CoSi [R-3m, #166] was studied in PET-OMat-S (machine-learned potential), where its bulk modulus equals 201 GPa. Measurements on CoSi (P213) find a bulk modulus of 207 GPa.
The point defect Pb(Bi) in NaBiZr2O6 [R3, #146] (substituted fraction x = 1/4) was studied in DFT (LDA) (remark: doubtful: it includes the strain energy of another functional's geometry), where its substitution energy equals 1.1 eV.
Within DFT-r2SCAN, the point defect Hf(Nb) (15-fold site) in Nb5AlSn2 [C2/c, #15] (substituted fraction x = 1/20) is found to have a mean distance from the doped site to its 15 nearest neighbours of 3.154 Å and a change in volume per atom of 0.742 %.
Within optB86b-vdW, the point defect N(i)^{0} in LaScGa6 [P4/mmm, #123] (calculated in a cell of 32 atoms) is found to have a density of states within about 0.4 eV of the Fermi level of 0.454 states/eV per atom.
Within mBEEF, the point defect Se(Sb) (site 1 of 3) in In5GaP3Sb3 [P3m1, #156] (substituted fraction x = 1/9) (remark: doubtful: it includes the strain energy of another functional's geometry) is found to have a substitution energy of -0.5 eV.
Within HSEsol, Y2S2Se [Immm, #71] is found to have a calculated smallest direct gap of 3.092 eV.
Within DFT-PBEsol, MgAg2TeSe4 [Imma, #74] is found to have a lattice constant a of 7.817 Å, a lattice constant b of 7.924 Å, a lattice constant c of 11.15 Å, a density of 6.576 g/cm³, a mean distance to the nearest neighbour of 2.758 Å and a shortest distance between two atoms of 2.728 Å.
The (100) surface of BaCaTe4 [P4/nbm] (3.4 Å film) was studied in r2SCAN+D3(BJ)-ATM, where its calculated band gap equals 1.0 eV.
The point defect P(N) (next to 1 Cr) in LaZr2CrN4 [P2_1/m, #11] (substituted fraction x = 1/16) was studied in DFT-PBEsol, where its density of states within about 0.4 eV of the Fermi level equals 0.477 states/eV per atom, its spin polarisation near the Fermi level equals 0.69 %, its net spin moment of the cell equals 0.738 μB and its largest spin moment on one atom equals 0.548 μB.
Within DFT-r2SCAN, Au5Ga2SnPb [Cm, #8] is found to have a mean distance from Sn to its 7 nearest neighbours of 2.930 Å and a mean distance from Pb to its 7 nearest neighbours of 3.015 Å.
The (10-10) surface of VRu3 [P63/mmc] (4.7 Å film) was studied in DFT-r2SCAN, where its density of states within about 0.2 eV of the Fermi level equals 1.392 states/eV per atom.
CaScAu4 [P4/mmm] was studied in DFT-r2SCAN, where its density of states within about 0.2 eV of the Fermi level equals 0.443 states/eV per atom.